First-principles data

Ti3CN2 (space group P-3m1), Hf_Ti center (next to 3 C and 3 N), dopant: Hf, 8.33% by r2SCAN -> lattice constant a 3.041 Å, length of lattice vector c 7.445 Å, average nearest-neighbor distance at the 6-coordinate dopant site 2.199 Å, relative change in volume per atom 2.049 %
Ga5AlN6 (space group R3) by r2SCAN -> lattice constant a 5.497 Å, length of lattice vector c 15.48 Å
InAlPAs (space group R3m), Ge_In center, 1/7 substitution by LDA -> lattice constant a 4.018 Å, length of lattice vector c 20.00 Å, average nearest-neighbor distance at the 4-coordinate dopant site 2.428 Å, relative change in volume per atom -1.174 %
Y2PCl3 (space group P4/mmm), Si substituting for P, 1 in 4 by PBEsol -> lattice constant a 5.511 Å, length of lattice vector c 5.214 Å, average nearest-neighbor distance at the 4-coordinate dopant site 2.866 Å, relative change in volume per atom 1.126 %
Ga2Al4PAs5 (space group P3m1) by PBEsol -> lattice constant a 3.988 Å, length of lattice vector c 19.52 Å
KFe2As2 (space group I4/mmm) by PBEsol -> lattice constant a 3.689 Å, length of lattice vector c 13.89 Å, mass per unit volume 5.280 g cm⁻³, mean nearest-neighbour distance 2.521 Å, closest atom–atom distance 2.319 Å [expt.: a = 3.841, c = 13.837 Å (ThCr2Si2-type tetragonal (122-type), powder)]
LuSe, (110) film, about 10 Å thick by PBEsol -> lattice constant a 3.924 Å, lattice constant b 5.549 Å, mean nearest-neighbour distance 2.736 Å, vertical distance between the top and bottom atoms 8.098 Å
lanthanum oxyselenide (space group P-3m1), S_Se center, 1/6 substitution by PBE -> lattice constant a 4.093 Å, length of lattice vector c 7.146 Å, average nearest-neighbor distance at the 6-coordinate dopant site 3.098 Å, relative change in volume per atom -0.770 %
MgHgSeTe (space group R3m) by PBEsol -> lattice constant a 4.437 Å, length of lattice vector c 43.39 Å, mass per unit volume 5.811 g cm⁻³, mean nearest-neighbour distance 2.693 Å, closest atom–atom distance 2.639 Å
HfZrCu (space group I4mm) by PBEsol -> lattice constant a 3.159 Å, length of lattice vector c 11.06 Å, mass per unit volume 10.03 g cm⁻³, mean nearest-neighbour distance 2.799 Å, closest atom–atom distance 2.767 Å
RbBe2BO3F2 (space group R32) by r2SCAN -> lattice constant a 4.442 Å, length of lattice vector c 19.74 Å [expt.: a = 4.434, c = 19.758 Å (R32, single crystal, X-ray diffraction)]
In2AlAs3 (space group P3m1) by PBE -> lattice constant a 4.265 Å, length of lattice vector c 10.46 Å
In2GaAl2P5 (space group R3m) by PBEsol -> lattice constant a 3.976 Å, length of lattice vector c 48.82 Å, mass per unit volume 3.787 g cm⁻³, mean nearest-neighbour distance 2.394 Å, closest atom–atom distance 2.348 Å
LuH3O3 (space group P6_3), Zr_Lu center, 1/4 substitution by PBEsol -> lattice constant a 6.143 Å, length of lattice vector c 3.401 Å, average nearest-neighbor distance at the 15-coordinate dopant site 2.464 Å, relative change in volume per atom -0.761 %
CeLaFe2Si2 (space group P4mm) by PBEsol -> lattice constant a 4.029 Å, length of lattice vector c 6.834 Å
ZrMoS4 (space group P-6m2), Bi_Mo center, 1/4 substitution by rev-vdW-DF2 -> lattice constant a 3.473 Å, length of lattice vector c 12.10 Å, average nearest-neighbor distance at the 6-coordinate dopant site 2.712 Å, relative change in volume per atom 5.896 %
RuWO5 (space group Amm2), N substituting for O (next to 2 W), 10% N by PBEsol -> lattice constant a 3.716 Å, lattice constant b 3.887 Å, length of lattice vector c 12.41 Å, average nearest-neighbor distance at the 2-coordinate dopant site 1.847 Å, relative change in volume per atom -0.073 %
Rh2Bi (space group Fm-3m), Ge_Bi center, 1/8 substitution by r2SCAN -> lattice constant a 6.112 Å, average nearest-neighbor distance at the 8-coordinate dopant site 2.505 Å, relative change in volume per atom -2.577 %
zinc oxide, N_O center, 1/18 substitution by PBEsol -> lattice constant a 3.224 Å, length of lattice vector c 5.235 Å, average nearest-neighbor distance at the 4-coordinate dopant site 1.926 Å, relative change in volume per atom -0.058 %
In2Sb2STe5 (space group P1) by PBE+D3(BJ) -> lattice constant a 4.277 Å, lattice constant b 7.313 Å, length of lattice vector c 9.825 Å, mass per unit volume 6.329 g cm⁻³, mean nearest-neighbour distance 2.823 Å, average distance d_avg from S to the 3 nearest atoms 2.725 Å
silicon carbide (space group R3m), with +2% equibiaxial strain applied parallel to (111) by PBEsol -> lattice constant a 3.144 Å, length of lattice vector c 7.529 Å
Sn2SSe2Te (space group P3m1) by PBE+D3(BJ) -> lattice constant a 3.854 Å, length of lattice vector c 11.99 Å
Hf2ZrTi4N7 (space group I4mm) by PBEsol -> lattice constant a 3.088 Å, length of lattice vector c 30.48 Å
W3Ti5Si6Ge2 (space group Pmm2), As_Si center (next to 2 Ge, 4 Si, 3 Ti and 3 W), dopant: As, 16.7% by r2SCAN -> lattice constant a 3.152 Å, lattice constant b 7.819 Å, length of lattice vector c 9.885 Å, average nearest-neighbor distance at the 12-coordinate dopant site 2.855 Å, relative change in volume per atom 1.445 %